DFT results

Task: estimate the DFT-LDA result for Pb3Sn2S3Se2 in R3m.
Answer: V/N 25.3 A^3/atom

Task: estimate the r2SCAN meta-GGA result for α-Ti3C2Al.
Answer: formation energy per atom -0.93 eV per atom

Task: estimate the r2SCAN meta-GGA result for hexagonal beryllium nitride ((0001)-plane biaxial strain: +1.2%).
Answer: energy relative to the unstrained structure 3.558 meV/atom and mean in-plane stress σ∥ (positive = tensile) 6.835 GPa

Task: estimate the DFT (PBEsol) result for ZrCo3B in Pm-3m (remark: doubtful: the average over energy may be far from the value at the Fermi level itself, and can even change the other way).
Answer: DOS near EF (about ±0.2 eV) 0.253 states/eV per atom

Q: What does MACE-MPA-0 (machine-learned potential) give for Pd2PtSn in P4/mmm, no. 123 ((001)-plane biaxial strain: -1.5%)?
A: The softest optical mode frequency at q = 0 (negative if unstable) is 93.86 1/cm.

Task: estimate the PET-MAD-S 1.6 (machine-learned potential) result for Cu5Bi in C2/m.
Answer: formation energy per atom 0.23 eV per atom

Q: What does HSE06 hybrid DFT give for AgZnSH in R-3m?
A: The V/N is 15.9 A^3/atom.

Q: What does revPBE0 give for InAlN2 in I-42d, no. 122 (uniaxially strained by -1.5% along [001])?
A: The calculated smallest valence-to-conduction band gap at the same k-point is 3.220 eV.
As measured, Al0.5In0.5N (alloy, wurtzite, P63mc) has an optical gap of 2.56 eV (film, sputtered on sapphire, degenerate n-type 10^20-10^21 cm-3, Burstein-Moss shifted).

Q: What does DFT-LDA give for sodium hydride in Fm-3m, no. 225?
A: The Poisson's ratio (Hill) is 0.174, the isotropic aggregate VP is 6.154 km/s, the shear sound speed (polycrystalline) is 3.865 km/s and the Debye temperature from elastic constants is 540.2 K.

Task: estimate the HSEsol result for IrN2 in Pnnm (remark: without LO-TO splitting).
Answer: highest Γ-point phonon frequency 1035 1/cm

Task: estimate the PET-OMat-S (machine-learned potential) result for CaLaAuGa in F-43m.
Answer: isotropic aggregate VP 3.336 km/s, shear sound speed (polycrystalline) 1.692 km/s and Debye temperature from elastic constants 190.7 K

Q: What does LDA+SOC give for BaCaZnAu2 in I-4m2, no. 119 (remark: doubtful: it includes the strain energy of another functional's geometry)?
A: The formation energy per atom is -0.55 eV per atom.

Q: What does PET-OMat-S (machine-learned potential) give for Zr2ScFe3Pt6 in C2/m?
A: The modulus of rigidity (Hill average) is 81.79 GPa, the Young's modulus (Voigt–Reuss–Hill average) is 207.5 GPa, the ω_max(Γ) of the simulation cell is 256.8 1/cm, the E_mix (ref. ScFePt2 and ZrFePt2, both P4/mmm) is -0.549 meV/atom, the Poisson's ratio (Hill) is 0.268 and the isotropic aggregate VP is 4.311 km/s.

Task: estimate the r2SCAN meta-GGA result for NaTlInNbTe4 in I222, no. 23.
Answer: V/N 34.8 A^3/atom

Task: estimate the HSE06+D3 result for YClBr2 in C2/m, no. 12.
Answer: mean separation ⟨d⟩ between bromine and its 2 closest neighbors 2.794 Å

Q: What does DFT (PBEsol) give for wurtzite BP in P63mc (-3% biaxial strain in the (0001) plane)?
A: The energy relative to the unstrained structure is 32.80 meV/atom and the mean in-plane stress σ∥ (positive = tensile) is -16.00 GPa.

Task: estimate the r2SCAN meta-GGA result for Pd2InF8 in C2/m (+1% uniaxial strain along [010], other dimensions held).
Answer: mean NN distance 1.973 Å, min. In–1NN distance 2.065 Å and maximum first-shell bond length around indium 2.094 Å

Task: estimate the DFT (PBEsol) result for Cs2NaAsCl6 in Fm-3m.
Answer: V/N 28.3 A^3/atom

Task: estimate the GLLB-SC result for GaAl2N3 in I-4m2, no. 119 (uniaxially strained by -3% along [001]).
Answer: calculated smallest valence-to-conduction band gap at the same k-point 5.171 eV
Experiment gives GaAl2N3 (alloy, P63mc) a band gap of 4.87 eV (film, optical transmittance and reflectance).

Q: What does optB88-vdW give for SrLiSb in P-6m2, no. 187?
A: The Debye temperature from elastic constants is 254.4 K.

Task: estimate the PET-OMAD-S (machine-learned potential) result for TiZr in I4/mmm, no. 139.
Answer: V/N 19.2 A^3/atom

Task: estimate the Stillinger-Weber (force field) result for Hg2Zn3S2Te3 in R3m, no. 160 ((10-10)-plane biaxial strain: +1%) (remark: without LO-TO splitting).
Answer: highest Γ-point phonon frequency 400 1/cm

Task: estimate the SCAN result for L12 PdCu3 in Pm-3m, no. 221 (at 3 GPa).
Answer: DOS near EF (about ±0.2 eV) 0.365 states/eV per atom and average vF 7.274 10⁵ m/s

Task: estimate the MACE-MPA-0 (machine-learned potential) result for Ta5Cu in Cmmm.
Answer: formation energy per atom 0.12 eV per atom

Task: estimate the r²SCAN+D3(BJ) result for Bi2P2Te4IBr3 in Cm.
Answer: formation energy per atom -0.35 eV per atom

Q: What does DFT (PBEsol) give for Rb2LiIrI2Br4 in C2/m, no. 12 (remark: doubtful)?
A: The harmonic mean of the directional hole effective masses is 2.180 m₀.

Task: estimate the DFT (PBEsol) result for ZnSnCl6 in R-3, no. 148 (cell parameters taken from CdSnCl6) (remark: without LO-TO splitting).
Answer: highest Γ-point phonon frequency 287 1/cm

Task: estimate the r²SCAN+D3(BJ)-ATM result for In2SiGeO6 in P31m.
Answer: V/N 14.0 A^3/atom

Q: What does HSE06+BSE give for tantala in Pmmn, no. 59 (remark: doubtful: the reference from which the result counts may be unsound)?
A: The ground-state direct-exciton binding energy is 0.593 eV.

Task: estimate the r2SCAN meta-GGA result for ZrRhAl5 in P4/mmm, no. 123.
Answer: DOS near EF (about ±0.2 eV) 0.300 states/eV per atom

Task: estimate the HSE06 hybrid DFT result for β-cristobalite silicon dioxide in I-42d, no. 122.
Answer: calculated smallest valence-to-conduction band gap at the same k-point 7.596 eV
As measured, SiO2 (P42/mnm) has an optical gap of 8.75 eV (single crystal, 290 K, optical absorption threshold).

Task: estimate the r2SCAN meta-GGA result for InGa in P4/mmm (remark: doubtful).
Answer: average vF 15.38 10⁵ m/s